Simulation summary

When Ag [I4/mmm] is calculated with LDA, the density of states within about 0.2 eV of the Fermi level is 0.270 states/eV per atom and the mean Fermi velocity is 13.99 10⁵ m/s.
When CsRbLi₂Br₄ [Imm2] (+1.2% shear strain between [100] and [010]) is calculated with r2SCAN, the calculated smallest direct gap is 4.959 eV.
When GaBP₂ [P3m1] (+1.6% biaxial strain in the (11-20) plane) is calculated with r2SCAN, the energy relative to the unstrained cell is 7.231 meV/atom and the mean in-plane stress, positive in tension is 4.481 GPa.
We ran PBEsol on PdNiCuIn [Pmmm] and found that its density of states within about 0.2 eV of the Fermi level is 0.310 states/eV per atom and its mean Fermi velocity is 4.898 10⁵ m/s.
We ran v2-sregTM on KSmSe₂ [R3̄m] (+2% uniaxial strain along [11-20]) and found that its density of states within about 0.2 eV of the Fermi level is 1.055 states/eV per atom, its mean Fermi velocity is 0.636 10⁵ m/s, its spin polarisation near the Fermi level is 99.98 % and its largest spin moment on one atom is 5.073 μB.
When AgAuS₂ [C2/m] (+1.5% biaxial strain in the (010) plane) is calculated with rev-vdW-DF2, the density of states within about 0.2 eV of the Fermi level is 0.112 states/eV per atom, the energy relative to the unstrained cell is 1.597 meV/atom and the mean in-plane stress, positive in tension is 0.909 GPa.
We ran PBEsol on HfSiC₂ [Pmc2₁] and found that its volume is 12.5 Å³ per atom.
When LiNiC2O6 [R-3] is calculated with WC (remark: doubtful: it includes the strain energy of another functional's geometry), the energy of formation is -1.37 eV per atom.
We ran HSE06 on rhombohedral BaBiO3 [R-3] and found that its lattice constant a is 6.176 Å, its lattice constant c is 14.93 Å, its density is 7.964 g/cm³ and its mean distance to the nearest neighbour is 2.250 Å. In experiments on it, a = 6.173, c = 15.015 Å (diffraction). In experiments on BaBiO3 (orthorhombic), the density is 7.88 g/cm³.
We ran r2SCAN on Pt2Ni3Al5 [C2/m] (+1.5% biaxial strain in the (001) plane) and found that its longest distance from Ni to its first shell of neighbours is 3.045 Å and its strain normal to the (001) plane is -1.132 %.
When Pb₂Ge₂SSe₃ [Cmmm] is calculated with vdW-DF-cx (remark: doubtful: it includes the strain energy of another functional's geometry), the energy of formation is -0.43 eV per atom.
When C₂Cl₄ [P2₁/c] (at 2 GPa) is calculated with rev-vdW-DF2, the hole mass (harmonic mean over directions) is 2.095 m_e.
We ran HSE06 on KAl₆ [Pm3̄m] and found that its volume is 34.8 Å³ per atom.
We ran MACE-MPA-0 (machine-learned potential) on Li₂ZnBr₂I₂ [P1] (+2% uniaxial strain along [010]) and found that its energy relative to the unstrained cell is 0.445 meV/atom and its uniaxial stress, positive in tension is 0.221 GPa.
We ran rMS-RPBEl on VRuGa [P6₃/mmc] and found that its density of states within about 0.2 eV of the Fermi level is 0.667 states/eV per atom.
We ran HSE06 on W2Ru4IrPt [C2] (C2 order) and found that its density of states within about 0.4 eV of the Fermi level is 0.319 states/eV per atom.